Simulation summary

formula	symmetry	case	measured	theory	result
LiCuGe	P6₃/mmc	-	-	r2SCAN meta-GGA	computed bandgap 0.00 eV
BaZrTeSe₂	Pnma	-	-	r2SCAN+D3	average volume per atom 29.8 Å^3/atom
NiPdH₂	P4/mmm	-	-	r2SCAN meta-GGA	formation energy per atom 0.04 eV/atom
KLiCoS₂	P2₁/c	-	-	r2SCAN meta-GGA	formation energy per atom -1.13 eV/atom
Tl₂CaO₄	Cmcm	-	-	HSE06 hybrid DFT	computed smallest direct band-gap energy E_g,dir 1.32 eV
MgZrS2	P63/mmc	-	-	r2SCAN meta-GGA	average volume per atom 17.7 Å^3/atom
V3O7	P63/m	-	-	r2SCAN+U	average volume per atom 15.5 Å^3/atom
RbCd₂Bi₂	I4/mmm	-	-	isotropic Eliashberg theory in PBEsol	superconducting transition temperature from isotropic Eliashberg theory 1.3 K
Na2Cu2F7	C2/c	-	-	r2SCAN meta-GGA	total magnetic moment per atom 0.00 μ_B/atom
wurtzite InP	P6₃mc	-	InP (P63mc): band gap = 1.42 eV (nanostructure, 300 K, photoluminescence)	HSE06 hybrid DFT	computed smallest direct band-gap energy E_g,dir 1.48 eV
PbZrO3	R3c	-	-	HSE06 hybrid DFT	computed smallest direct band-gap energy E_g,dir 4.07 eV
LiScO₂	I4₁/amd	-	-	r2SCAN meta-GGA	theoretical density 3.44 g cm⁻³; E_coh 6.07 eV/atom
PdSiS₃	C2/m	-	-	optB86b-vdW	average volume per atom 20.7 Å^3/atom
ScMgCuHg	P4/nmm	no spin	-	r2SCAN meta-GGA	bulk modulus B 82 GPa
Ni5Al3	Cmmm	-	-	DFT (PBE)	bulk modulus B 169 GPa
LiNiO₂	P2/c	-	LiNiO2 (R-3m): formation enthalpy = -593.2 kJ/mol, or -1.537 eV/atom (powder, 298 K, high-temperature oxide melt drop solution calorimetry)	r2SCAN meta-GGA	formation energy per atom -1.55 eV/atom
Cs₂P₃	Fmmm	-	volume = 35.29 Å³/atom (diffraction)	DFT (PBE)	average volume per atom 37.3 Å^3/atom
LiFe₂F₆	C2	-	-	r2SCAN meta-GGA	total magnetic moment per atom 0.33 μ_B/atom
LiTl2O2F3	P-3m1	-	-	r2SCAN meta-GGA	total magnetic moment per atom 0.00 μ_B/atom
Li₂MoO₃	P1̄	-	Li2MoO3 (α, cubic, Fm-3m): density = 4.89 g/cm³ (X-ray density, X-ray diffraction)	r2SCAN+U	theoretical density 4.66 g cm⁻³; energy relative to competing phases 3 meV per atom
BaSrZr₂O₃N₂	P4/nmm	-	-	r2SCAN meta-GGA	total magnetic moment per atom 0.00 μ_B/atom
Ra2FeO4	C2/m	-	-	r2SCAN meta-GGA	average volume per atom 18.4 Å^3/atom
RbAlF₄	I4₁/a	-	-	DFT (PBE)	theoretical density 2.81 g cm⁻³; E_coh 4.80 eV/atom
LiFeIn₂O₅	P3m1	-	-	r2SCAN+U	formation energy per atom -1.88 eV/atom